First-principles data

Sm3Co8Sn4 in P63mc by GGA-PBE → formation enthalpy -0.29 eV/atom
KLaZr$_2$O$_6$ in P4/mmm, No. 123 by r²SCAN → formation enthalpy -3.48 eV/atom
RhCo in Fd-3m, No. 227 by r²SCAN (remark: doubtful: it includes the strain energy of another functional's geometry) → formation enthalpy 0.04 eV/atom
pyrite-type FeSe$_2$ by DFT-LDA (remark: doubtful: it includes the strain energy of another functional's geometry) → formation enthalpy -0.50 eV/atom [experiment: FeSe2 (Pnnm): formation enthalpy -109 kJ/mol (give or take 0.052, at 298 K)]
GeSb2S4 in I-4m2 by GGA-PBEsol (remark: doubtful: it includes the strain energy of another functional's geometry) → formation enthalpy -0.20 eV/atom
LiCuSb in P6$_3$mc, No. 186 by PET-OMAD-S (machine-learned potential) → formation enthalpy -0.29 eV/atom
Mg$_2$BiSb$_3$O$_{12}$ in Cmm2, No. 35 by GGA-PBEsol → formation enthalpy -1.68 eV/atom
ZrTa$_2$C$_3$ in P2$_1$/m, No. 11 by DFT-LDA (remark: doubtful: it includes the strain energy of another functional's geometry) → formation enthalpy -0.78 eV/atom
In$_2$AlSb$_2$As in P3m1, No. 156 by GGA-PBE → formation enthalpy -0.19 eV/atom
Fe$_3$CoB$_4$ in Pm, No. 6 by PET-OMat-S (machine-learned potential) → formation enthalpy -0.36 eV/atom
ordered AlP$_{0.5}$As$_{0.5}$ in Pmn2$_1$, No. 31 by GGA-PBEsol → formation enthalpy -0.50 eV/atom
CoCu$_3$ in Cmme, No. 67 by GGA-PBEsol → formation enthalpy 0.08 eV/atom